Calculated properties

Within HSE12, Cd$_4$SnGeO$_8$ (C2/m) ((010) biaxial strain, ε = +0.5%) is found to have a computed lowest direct bandgap of 2.380 eV, a strain energy of 0.460 meV/atom and an avg. in-plane stress (+ = tension) of 1.117 GPa.

Th3P4-type Hf$_3$N$_4$ (+1.5% axial strain in the [110] direction) was studied in HISS, where its computed lowest direct bandgap equals 2.413 eV, its strain energy equals 2.163 meV/atom and its uniaxial stress (tension positive) equals 4.074 GPa. As measured, unstrained Hf3N4 (I-43d) has a band gap of 2.05 eV (soft X-ray absorption and emission spectroscopy).

Within BLYP, wurtzite MgTe (P6$_3$mc) (-3% axial strain in the [11$\bar{2}$0] direction) is found to have a computed lowest direct bandgap of 2.201 eV. When unstrained MgTe (β, wurtzite, P63mc) is measured, the band gap is 3.49 eV (direct).

Sr$_2$V$_2$O$_7$ (C2/m) (with the lattice vectors of Ba$_2$V$_2$O$_7$) was studied in hybrid DFT (HSE06), where its computed lowest direct bandgap equals 4.954 eV. Measurements on unstrained Sr2V2O7 (P-1) find a band gap of 2.97 eV (powder, UV-visible absorption edge).